* ZnSbBiO (space group P4/nmm, no. 129), at 3 GPa: DFT-r2SCAN volume 19.5 Å³ per atom
* Ta3NbIr4 (space group I4/mmm): SevenNet-l3i5 (machine-learned potential) volume 16.2 Å³ per atom
* BiFeO3 (space group R3c, no. 161): DFT (LDA) volume 10.9 Å³ per atom [lab value: volume = 12.46 Å³/atom (298 K, diffraction)]
* Ga2Al2NP3 (space group Cm): GFN1-xTB (tight binding) volume 19.3 Å³ per atom
* RuNiCu2 (space group Cm, no. 8), -2% biaxial strain in the (100) plane: PET-OMat-S (machine-learned potential) volume 11.9 Å³ per atom
* Mo3InTe3 (space group P63/m, no. 176): DFT (LDA) volume 23.8 Å³ per atom
* Ta2O5 (space group Cmmm, no. 65), +1.5% uniaxial strain along [100]: DFT-PBEsol volume 13.9 Å³ per atom [lab value: unstrained Ta2O5 (Pmmm): volume = 12.73 Å³/atom (diffraction)]
* KLaPbNbO6 (space group F-43m, no. 216), at 2.5 GPa: MACE-MPA-0 (machine-learned potential) volume 15.0 Å³ per atom
* SiO2 (space group Pccn, no. 56), +3% biaxial strain in the (100) plane: PET-OMAD-S+D3(BJ) (machine-learned potential) volume 14.1 Å³ per atom [lab value: unstrained SiO2 (P3121): volume = 12.62 Å³/atom (diffraction)]
* zinc-blende ScN: PET-OMat-S+D3(BJ) (machine-learned potential) volume 14.3 Å³ per atom [lab value: ScN (Fm-3m): volume = 11.46 Å³/atom (diffraction)]
* TaReS4 (space group P-3m1), at 6 GPa: rev-vdW-DF2 volume 16.9 Å³ per atom
* Ga3LuO6 (space group R3): revPBE volume 11.3 Å³ per atom
* ScVAlC (space group P-6m2, no. 187), -1% uniaxial strain along [11-20]: PET-OMat-S (machine-learned potential) volume 14.3 Å³ per atom
* TiAsCl (space group P3m1, no. 156), +3% biaxial strain in the (0001) plane: optB88-vdW volume 22.9 Å³ per atom
* ordered In0.5Ga0.5Sb (space group C222, no. 21): PET-OMat-S (machine-learned potential) volume 26.3 Å³ per atom
* fluorite-type CoSi2 (space group Fm-3m, no. 225), at 6 GPa: GFN1-xTB (tight binding) volume 13.2 Å³ per atom [lab value: CoSi2 (Fm-3m) at ambient pressure: volume = 12.87 Å³/atom (diffraction)]
* SrMnSbF (space group P4/nmm), -3% uniaxial strain along [001]: PET-OMat-S (machine-learned potential) (remark: doubtful: it relaxed to a cell whose proportions differ from the given one's by over 8%) volume 23.5 Å³ per atom
* SrCaRu2O6 (space group Imm2, no. 44), +2% uniaxial strain along [100]: DFT-PBEsol volume 11.7 Å³ per atom
* ordered In0.5Ga0.5N (space group P-4m2, no. 115): PET-OMat-S (machine-learned potential) volume 13.8 Å³ per atom
* SnAsF (space group P3m1, no. 156): PBE+D3(BJ) volume 21.4 Å³ per atom
* Gd4NSe3Cl3 (space group P63mc, no. 186): PBE+U volume 23.9 Å³ per atom
* ordered Ga0.625Al0.375Se (space group P3m1, no. 156), -2% biaxial strain in the (0001) plane: PBE+D3(BJ) volume 23.8 Å³ per atom
* ordered Hf0.25Ti0.75O2 (space group Pm, no. 6), +2% biaxial strain in the (001) plane: DFT-PBEsol volume 17.6 Å³ per atom
* Mg6AuAg (space group P4/mmm, no. 123), P4/mmm order with 67% unlike pairs: MACE-MPA-0 (machine-learned potential) volume 19.7 Å³ per atom